HSE06 run on Al1 Mg2 N4 Sb1 (Pmn2₁, #31), uniaxial strain ε = +0.75% along [001] finished: electron effective mass = 0.25 m_e
PBEsol run on ruthenium tetraphosphide (C222₁, #20) finished: volume = 15 Å³/atom [experiment: RuP4 (P-1): volume 15.44 Å³/atom (diffraction)]
TASK run on zinc telluride (P6₄22, #181), -3% (101̄0) biaxial strain finished: hole mass (harmonic mean over directions) = 0.247 m_e [experiment: unstrained ZnTe (zincblende, F-43m): hole mass 0.65 m_e (300 K)]
r2SCAN+rVV10 run on C8H32B6CrO2 (P21/c) (remark: not the ground state; doubtful: the run may have ended in a false, metastable or unconverged electronic or spin state) finished: calculated band gap = 1.8 eV
PBEsol run on Cl5 Hg2 K1 (Immm, #71) finished: formation energy = -0.9 eV/atom
PBEsol run on Mn1 Ta1 Ti2 (I4/mmm, #139) finished: lattice constant a = 4.249 Å, lattice constant c = 13.30 Å, density = 9.174 g/cm³, mean distance to the nearest neighbour = 2.638 Å
LDA run on Al1 As3 Ga2 (Cm, #8) finished: hole mass (harmonic mean over directions) = 0.103 m_e
HSE06 run on Ba2SnBi2 (Cmc21) finished: formation energy = -0.8 eV/atom
HSE06 run on Sn3Zn2Te5 (R-3m) finished: density of states within about 0.2 eV of the Fermi level = 0.105 states/eV per atom
GFN1-xTB (tight binding) run on ordered Hf₀.₁₂₅Ti₀.₈₇₅O₂ (P1, #1) finished: volume = 10 Å³/atom
r2SCAN run on Br1 I6 Rb1 (R3̄m, #166) finished: electron effective mass = 0.24 m_e
PBEsol run on LaPtPd2Ga2 (Cmmm), -1.2% biaxial strain in the (010) plane finished: volume = 18 Å³/atom
PBEsol run on Cd1 Ga4 P4 S1 (R3m, #160), -0.75% (101̄0) biaxial strain finished: volume = 21 Å³/atom
PBEsol run on Ag1 Cl5 Mg2 (Cmcm, #63) finished: formation energy = -1.5 eV/atom
SOGGA11 run on Cr2 Ti3 (R3̄m, #166) finished: formation energy = 0.0 eV/atom
rVV10 run on C2N4O4Se3 (C2/c) finished: hole mass (harmonic mean over directions) = 2.256 m_e
r2SCAN run on Co2 Mg3 Y2 (Cmmm, #65), +1.2% shear deformation between [100] and [010] finished: mean distance to the nearest neighbour = 2.725 Å, shortest distance from Co to its first shell of neighbours = 2.215 Å, longest distance from Co to its first shell of neighbours = 2.227 Å
PET-OMat-S (machine-learned potential) run on Ba2V2O5 (P4/mmm) finished: volume = 15 Å³/atom
PBEsol run on Al1 C1 O1 Y1 (R3̄m, #166), uniaxial strain ε = -1.6% along [112̄0] finished: volume = 13 Å³/atom
EAM (force field) run on Co2Pt2PdNi (P4mm) finished: bulk modulus = 207 GPa
LDA+U run on fluorite americium(IV) oxide finished: largest spin moment on one atom = 5.643 μB
PBEsol run on Na2 Nb2 S1 Se3 (P3m1, #156) finished: elastic constant C13 = 36.39 GPa, elastic constant C33 = 121.0 GPa, elastic constant C44 = 37.91 GPa, Poisson's ratio (Hill average) = 0.239, longitudinal speed of sound in a polycrystal = 4.939 km/s, transverse speed of sound in a polycrystal = 2.892 km/s
vdW-DF2 run on Cu7 Ni5 (P3m1, #156) finished: magnetic moment = 0.1 μB/atom
r2SCAN run on Ag1 Au1 Ga2 Sm1 (P4/nmm, #129) finished: density of states within about 0.2 eV of the Fermi level = 1.082 states/eV per atom, spin polarisation near the Fermi level = 61.06 %, largest spin moment on one atom = 5.375 μB
HSE06 run on Li2HgGeS2Se2 (Fmm2) finished: electron effective mass = 0.20 m_e
PBEsol run on Fe6 N1 (P3̄1m, #162) finished: volume = 10 Å³/atom
DD-RSH-CAM run on As5 B4 Sc1 (I4̄, #82) finished: calculated smallest direct gap = 2.326 eV
PBEsol run on Fe6Si (R-3m) (remark: without LO-TO splitting) finished: highest zone-center phonon = 350 cm-1
PET-MAD-S 1.6 (machine-learned potential) run on Ti3NbAl2N2 (P3m1) finished: lowest optical phonon at the zone centre (negative if imaginary) = 101.0 cm⁻¹
PBEsol run on Ag2 Au1 Te2 (C2/m, #12), +1.2% (010) biaxial strain finished: lattice constant a = 11.81 Å, lattice constant b = 4.932 Å, lattice constant c = 9.298 Å, density = 9.409 g/cm³, mean distance to the nearest neighbour = 2.754 Å, shortest distance from Au to its first shell of neighbours = 2.717 Å
TPSSh run on Bi2 Sb4 Se1 Te8 (Cm, #8) finished: calculated smallest direct gap = 0.614 eV
Stillinger-Weber (force field) run on Hg3 S3 Te4 Zn4 (R3m, #160) finished: volume = 26 Å³/atom